Y₃CuO₆ in P-1, #2, temperature: 600 by HSE -> lattice contribution to the thermal conductivity at 600 K, maximum over all directions (Boltzmann transport, HSE06) 3.89 W/(m K), directionally averaged lattice thermal conductivity κL of the isotopically pure crystal at 600 K from the HSE06 phonon BTE 3.47 W/(m K), proportion of heat-carrying phonon scattering due to 4-phonon interactions at 600 K (Peierls-Boltzmann equation, HSE06 hybrid functional) 14.4 %, mean free path above which phonons carry half of the heat at 600 K (Boltzmann transport, HSE06) 16.9 nm, phonon thermal conductivity along a at 600 K from the BTE with HSE06 force constants 3.57 W/(m K), κph,b (600 K, HSE06 BTE) 3.77 W/(m K)
CsCdSb in P6₃/mmc, #194 by r2SCAN+rVV10 -> calculated Eg 0.5 eV
YCoSn in P-62m, #189, double counting: fixed, bands: r2scan, kelvin: 600 by r2SCAN+DMFT at 600 K with a fixed double counting, paramagnetic, with an assumed rate for phonons (remark: with mostly assumed scattering) -> ρ_DMFT(600 K) 94 μΩ·cm, S (DMFT, 600 K) -20 uV/K
CaLaH₃F₂ in P-4m2, #115 by GGA-PBEsol -> bulk modulus 83 GPa
TlCu3O2 in F-43m by r2SCAN+U -> volumetric mass density 6.50 g/cm^3, energy relative to competing phases 118 meV per atom
pyrite-type PtN₂ by HSE -> magnetic moment per atom 0.0 μ_B/atom
WO₃ in R3c, #161 by r²SCAN -> static dielectric constant ε0 38; vs lab value: WO3 (P21/c): static permittivity = 300
In2S3 in R-3c by r2SCAN+rVV10 -> bulk modulus 86 GPa; vs lab value: In2S3 (I41/amd): bulk modulus = 63 GPa (powder, high-pressure X-ray diffraction)